First-principles data

With DFT-PBEsol, we obtain for Se5V2 (space group I4/mmm) (external pressure of 3 GPa) a volume of 31 Å3/atom. Calculations on AsBi2ClSc2 (space group P3m1) with r2SCAN+rVV10 yield a volume of 26 Å3/atom. Calculations on Hf3N4Zr (space group Pm-3m) with DFT-PBEsol yield a volume of 11 Å3/atom. With DFT-PBEsol, we obtain for SiZr2 (space group I4/mcm) a volume of 19 Å3/atom. In the lab, SiZr2 (I4/mcm) shows a volume of 19.39 Å³/atom (diffraction). Calculations on γ-Ca2SiO4 (space group Pnma) with PET-OMat-S (machine-learned potential) yield a volume of 14 Å3/atom. Experimentally, Ca2SiO4 (Pnma) has a volume of 13.72 Å³/atom (diffraction). Calculations on hexagonal close-packed Ru (+0.75% (10-10) biaxial strain) with DFT-r2SCAN yield a volume of 14 Å3/atom. In the lab, unstrained Ru (P63/mmc) shows a volume of 13.57 Å³/atom (diffraction). With WC, we obtain for Zr2V3Ni (space group R-3m) a volume of 16 Å3/atom. With DFT-PBEsol, we obtain for LaAl7N8 (space group P4/mmm) a volume of 10 Å3/atom. Calculations on AgNO3 (space group R3m) with DFT-PBE yield a volume of 13 Å3/atom. In the lab, AgNO3 (Pbca) shows a volume of 12.97 Å³/atom (diffraction). With PET-OMat-S (machine-learned potential), we obtain for Al3As2GaSb2 (space group Pm) (uniaxially strained by +1% along [010]) a volume of 27 Å3/atom. With DFT-PBEsol, we obtain for Co3RuSi8 (space group Pmmm) a volume of 13 Å3/atom. With PW91, we obtain for GeO4Si (space group I-4) a volume of 16 Å3/atom. Calculations on Al10TaW (space group P312) with DFT-r2SCAN yield a volume of 15 Å3/atom. Calculations on rock-salt CdS (space group Fm-3m) with r2SCAN+D3(BJ) yield a volume of 20 Å3/atom. Experiment gives CdS (F-43m) a volume of 24.81 Å³/atom (diffraction). With SevenNet-l3i5 (machine-learned potential), we obtain for AlCoIrTi (space group Pmmm) (-2% (010) biaxial strain) a volume of 13 Å3/atom. Calculations on O8TaW3 (space group Pmmm) (-2.25% (100) biaxial strain) with DFT-PBEsol yield a volume of 11 Å3/atom.